| Formula | Symmetry | Case | Functional | Remark | Top optical phonon [cm⁻¹] | measured |
|---|---|---|---|---|---|---|
| SBr | Aea2 | at 4 GPa | HSE06+D3 | without LO-TO splitting | 559 | - |
| Ti3Ir2Ga3 | P-62m | - | DFT-HSE06 | without LO-TO splitting | 324 | - |
| cubic ZnO2 | - | +3% biaxial strain in the (001) plane, other dimensions held | DFT-r2SCAN | without LO-TO splitting | 852 | - |
| Ga4AlN5 | R3m | - | PET-MAD-S 1.6+D3(BJ) (machine-learned potential) | without LO-TO splitting | 794 | - |
| In3AlPAs3 | R3m | - | PET-OMAD-S (machine-learned potential) | without LO-TO splitting | 351 | - |
| ordered In0.4Ga0.6N | I-4m2 | - | DFT-PBEsol | without LO-TO splitting | 653 | - |
| ordered In0.5Ga1.5PBi | Pm | - | DFT-PBEsol | without LO-TO splitting | 319 | - |
| In7Sn2 | P-31m | - | PET-OMat-S (machine-learned potential) | without LO-TO splitting | 84 | - |
| Ba3Sc2S6 | I4/mmm | - | DFT-PBEsol | without LO-TO splitting | 409 | - |
| FeSi2 | Fm-3m | +1% biaxial strain in the (111) plane | DFT-r2SCAN | without LO-TO splitting | 320 | - |
| NiCuAl | Imm2 | - | PET-OMat-S (machine-learned potential) | without LO-TO splitting | 302 | - |
| Ag2CdGeTe2Se2 | C2 | - | DFT-r2SCAN | without LO-TO splitting | 253 | - |
| ordered ZnGa0.5Al0.5 | C2/m | at 12 GPa | MACE-MPA-0 (machine-learned potential) | without LO-TO splitting | 316 | - |
| Y3AgAl5 | P-62m | - | DFT-PBEsol | without LO-TO splitting | 305 | - |
| YFe2Ga2C | P4/mmm | -3% biaxial strain in the (001) plane | DFT-HSE06 | without LO-TO splitting | 672 | - |
| Mo2CSi | Pmm2 | - | PET-MAD-S 1.6 (machine-learned potential) | without LO-TO splitting | 550 | - |
| purple plague (AuAl2) | - | -1% biaxial strain in the (111) plane | HSEsol+SOC | without LO-TO splitting | 278 | - |
| LaAg2GeSi | I4mm | - | DFT-r2SCAN | without LO-TO splitting | 348 | - |
| ordered Cd0.5Hg0.5Se0.25Te0.75 | P3m1 | - | DFT-r2SCAN | without LO-TO splitting | 164 | - |
| zircon-type LuVO4 | - | +2.4% biaxial strain in the (001) plane | DFT-r2SCAN | without LO-TO splitting | 896 | unstrained LuVO4 (I41/amd): highest zone-centre phonon = 901 cm⁻¹ (Raman) |
| Sr2PdCu | R3m | -2% biaxial strain in the (11-20) plane | DFT-PBEsol | without LO-TO splitting | 207 | - |
| SrCuSn | P4/nmm | - | DFT-HSE06 | without LO-TO splitting | 161 | - |
| ScRu2P2 | I4/mmm | - | DFT-HSE06 | without LO-TO splitting | 525 | - |
| Cs5F4Br | C2/m | - | DFT-HSE06 | without LO-TO splitting | 193 | - |